Hf2Zr2NbS10 [P3m1], neutral Hf vacancy (site 2 of 2), 45-atom cell, from the pure elements; rVV10 (remark: doubtful: the cells may differ in a second way, such as a distortion that only some of them made, so their differences needn't come from the stated change); E_f 7.07 eV
Cd1 Mg1 S1 Se1 [Pmc2_1]; r²SCAN; calculated widest gap in the density of states around EF 2.378 eV; calculated gap between the highest occupied and lowest unoccupied levels 2.378 eV
Ba1 Cu1 Sn1 [P6_3/mmc], neutral tin vacancy defect, 24-atom cell; optPBE-vdW; D(E) averaged from about 0.4 eV below to about 0.4 eV above EF 0.645 states/eV per atom
Ca1 O3 Ru1 [P6_322]; N12; average volume per atom 13.1 Å³/atom; vs experiment: Ca1 O3 Ru1 (Pnma): volume 11.29 Å³/atom (diffraction)
Ag2 Au1 In1 [P4/mmm], neutral neon interstitial, 32-atom cell; r²SCAN; D(E) averaged from about 0.4 eV below to about 0.4 eV above EF 0.289 states/eV per atom
S1 Sc6 Se5 (010) [C2/m], 5.7 Å film; PBEsol; workfunction 3.15 eV
Al8 Cu3 Ru1 [C222], neutral aluminum vacancy defect (next to 11 Al and 4 Cu), 36-atom cell; r²SCAN; D(E) averaged from about 0.4 eV below to about 0.4 eV above EF 0.358 states/eV per atom
L21 ScPd2Al (110), 8.9 Å film; r²SCAN (remark: doubtful); D(E) averaged from about 0.2 eV below to about 0.2 eV above EF 0.528 states/eV per atom
Al3 Ga2 Ru1 Sc3 [P-62m]; MACE-MPA-0 (machine-learned potential); average volume per atom 17.7 Å³/atom
Ba2VS4 [I4/mmm], Nb substituting for V, 1 in 5; r²SCAN; substitution energy -1.45 eV
Mo2CoNi [I4/mmm], (100) surface, 3.7 Å film; PBEsol; workfunction 4.47 eV
D019 MoCo3; PBEsol; net magnetization 0.19 μB per atom